First-principles data

rSCAN run on SiSn (P3m1) finished: density of states within about 0.4 eV of the Fermi energy = 0.146 states/eV per atom
SCAN run on Co2Os (C2/c) finished: density of states within about 0.4 eV of the Fermi energy = 1.160 states/eV per atom
GGA-PBE run on delafossite PdCoO2, N at the O position, 1 in every 14 substituted finished: cell length a = 2.863 Å, length of lattice vector c = 17.82 Å, mean distance between the dopant and its 4 nearest neighbours = 1.877 Å, volume change per atom = -0.068 %
GGA-PBE run on Al5P4As (No. 8), neutral vacancy on the P sublattice (site 1 of 2), 30 atoms per supercell, pure elements as reference (remark: doubtful: it includes the strain energy of another functional's geometry) finished: formation enthalpy = 4.12 eV
GGA-PBE run on B6P5N (No. 157) finished: harmonic mean of the directional hole effective masses = 0.385 m_e
GGA-PBE run on WVO4 (Cmmm), (010) surface, 6.9 Å film finished: E_vac − EF = 5.22 eV
PBE+D3(BJ) run on VMn3O8 (No. 166), two-dimensional crystal, 1L nanosheet finished: average nearest-neighbor distance = 1.922 Å, thickness t measured between outermost atomic centres = 1.923 Å, cell length a = 5.773 Å
r2SCAN+D3(BJ) run on (100) GaAl2NP2 surface (No. 119), 7.3 Å slab finished: calculated minimum direct band gap = 1.262 eV
GGA-PBE run on (0001) α-quartz SiO2 surface, 9.2 Å slab finished: average nearest-neighbor distance = 1.608 Å, film thickness (nucleus to nucleus) = 8.461 Å, shortest interatomic distance = 1.533 Å
LDA run on Ni2SSe (No. 99), two-dimensional crystal, 5-layer stack (remark: doubtful) finished: E_vac − EF = 4.79 eV
GGA-PBE run on CoAlO3 (R-3), (10-11) surface, 7.9 Å film finished: VBM depth below vacuum = 5.81 eV
GGA-PBE run on Zr3Ti (No. 44) finished: D_calc = 6.087 g/cm3, average nearest-neighbor distance = 3.072 Å, cell length a = 3.182 Å, unit-cell parameter b = 10.09 Å, length of lattice vector c = 5.462 Å, Zr–neighbour distance averaged over the 12 closest atoms = 3.146 Å
vdW-DF-C09 run on Ga2NAs (R3m) finished: density of states within about 0.4 eV of the Fermi energy = 0.131 states/eV per atom
LDA run on rock-salt SrTe, I at the Te position, 1 in every 16 substituted (remark: doubtful) finished: total spin moment per cell = 0.000 μ_B, largest on-site spin moment = 0.000 μ_B
PET-OMat-S (machine-learned potential) run on (11-20) α-Hf surface, 9.6 Å slab finished: surface energy γ = 1.84 J/m2
GGA-PBE run on PtPdTe4 (No. 14) (remark: doubtful: it includes the strain energy of another functional's geometry) finished: E_form = -0.26 eV/atom
MEAM (force field) run on (10-10) FePd surface (No. 194), 7.0 Å slab finished: surface energy γ = 1.81 J/m2
WC run on (100) CaCoNiAs2 surface (No. 119), 8.0 Å slab (remark: doubtful) finished: magnetic moment = 0.00 Bohr magnetons per atom
LDA run on Be2Cu (Fd-3m), Zn substituting for Cu, 1 in 8 finished: density of states within about 0.4 eV of the Fermi energy = 0.166 states/eV per atom
GGA-PBEsol run on WMoSi4, slab model of the (100) surface, ~8 Å thick ({001} of the parent tetragonal lattice), outermost Si replaced by Al finished: average nearest-neighbor distance = 2.592 Å, thickness t measured between outermost atomic centres = 6.599 Å, nearest-neighbour distance from a substitution site to the rest of the slab = 2.627 Å
LDA run on (010) PtPdSi2 surface (No. 31), 11.1 Å slab finished: surface energy γ = 1.89 J/m2
PBE+D3 run on B2SbAs (No. 115), neutral vacancy on the B sublattice, simulation box of 32 atoms finished: calculated HOMO-LUMO gap = 0.000 eV
GLLB-SC run on (11-20) Ga2AlP3 surface (No. 156), 5.7 Å slab finished: calculated minimum direct band gap = 1.436 eV
r²SCAN run on Ru2Cu3Al5 (No. 12) finished: density of states within about 0.2 eV of the Fermi energy = 0.365 states/eV per atom
PBE+D3 run on rock-salt MgS, neutral Mg self-interstitial, simulation box of 54 atoms (remark: doubtful) finished: total spin moment per cell = 0.000 μ_B
r2SCAN+rVV10 run on Nb2STeSe2, two-dimensional crystal (remark: doubtful: it includes the strain energy of another functional's geometry) finished: alloy formation energy referenced to the corresponding Nb2SSe3 and Nb2STe3 sheets = -2.658 meV atom⁻¹
PW91 run on (010) Ni2GeSi surface (No. 11), 6.7 Å slab finished: density of states within about 0.2 eV of the Fermi energy = 0.393 states/eV per atom
GGA-PBEsol run on Ca2TiMn2O8 (No. 12) (remark: doubtful) finished: harmonic mean of the directional hole effective masses = 6.718 m_e
r2SCAN+D3(BJ) run on Cu2InScO4 (P-3m1), (11-20) surface, 4.9 Å film finished: VBM depth below vacuum = 4.28 eV
LDA run on cubic Li2S (remark: doubtful: it includes the strain energy of another functional's geometry) finished: E_form = -1.46 eV/atom [measured: formation enthalpy -441.4 kJ/mol (298 K)]
CHGNet 0.3.0 (machine-learned potential) run on (001) rutile MnF2 surface, 8.3 Å slab (remark: not the ground state) finished: surface energy γ = 0.52 J/m2
GGA-PBEsol run on (010) VSi surface (No. 38), 10.5 Å slab (remark: doubtful: it includes the strain energy of another functional's geometry) finished: surface energy γ = 2.38 J/m2